Simulation summary

Calculations on Al1 Au1 Ga1 Mg4 Pt3 [P1, triclinic] with hybrid DFT (HSE06) yield an atomic volume of 17.8 Å3/atom. Calculations on w-BN [P63mc, hexagonal] with DFT (r2SCAN) (remark: without LO-TO splitting) yield a highest-frequency Γ mode without LO–TO splitting of 1143 cm^-1. In the lab, BN (hexagonal, P63/mmc) shows a highest zone-centre phonon of 1370 cm⁻¹ (Lorentz oscillator parameters from literature infrared data). With DFT (r2SCAN), we obtain for In2Te5 [I4/m] an elastic modulus C33 of 54.34 GPa, an elastic modulus C44 of 11.50 GPa, a highest Gamma-point phonon wavenumber of the calculated cell of 191.3 cm^-1, a Voigt-Reuss-Hill Poisson ratio ν_VRH of 0.171, an aggregate compressional wave velocity VP of 2.496 km/s and an isotropic aggregate VS of 1.572 km/s. With BLYP, we obtain for Cd1 O1 [Fm-3m, cubic] (-1.2% (001) biaxial strain) an atomic volume of 14.0 Å3/atom. Experiment gives unstrained Cd1 O1 (Fm-3m) a volume of 12.95 Å³/atom (diffraction). With rev-vdW-DF2, we obtain for MgHg4S5 [R3m] (remark: doubtful: it includes the strain energy of another functional's geometry) an E_f of -0.45 eV per atom. Calculations on O4 Pd1 Te1 [C2/c, monoclinic] with MGGAC yield an electron effective mass m* of 1.59 mₑ. Calculations on F6 Pb1 Zn1 [R-3, rhombohedral] (+2% uniaxial deformation along [1-100]) with GW (G0W0@r2SCAN) yield a calculated minimum direct band gap of 5.104 eV. Calculations on CoPdNi4 [Cmmm] with r2SCAN+rVV10 yield a magnetic moment of 0.89 μB/atom. With rVV10, we obtain for Sb2 Sn2 Te5 [P-3m1, trigonal] an E_f of -0.20 eV per atom. Calculations on C1 Si3 [C2/m, monoclinic] (-0.75% (001) biaxial strain) with DFT (PBEsol) yield a min. optical phonon freq. at Γ (imag. as negative) of -58.19 cm^-1. With HLE17, we obtain for ordered BeHg2Te0.5Se2.5 [Cm, monoclinic] a calculated Eg of 0.82 eV. With r2SCAN+D3(BJ)-ATM, we obtain for As2 Ca1 Mg1 Sr1 [Cmc21, orthorhombic] an electron effective mass m* of 0.34 mₑ. With DFT (LDA), we obtain for Zr2S2SeTe [P3m1] a DOS near EF (about ±0.2 eV) of 0.246 states/eV per atom. Calculations on PdAu [C2/m] with PET-MAD-S 1.6 (machine-learned potential) yield a min. optical phonon freq. at Γ (imag. as negative) of 75.09 cm^-1. Calculations on In1 Se1 [C2/m, monoclinic] with rVV10 (remark: doubtful: it relaxed to a cell whose proportions differ from the given one's by over 8%) yield a calculated Eg of 0.60 eV. In the lab, In1 Se1 (layered bulk crystal, polytype not specified, R3m) shows a band gap of 1.35 eV (optical transmission). With DD-r2SCANH, we obtain for O8 Si3 Ti1 [Cmmm, orthorhombic] a calculated Eg of 4.39 eV.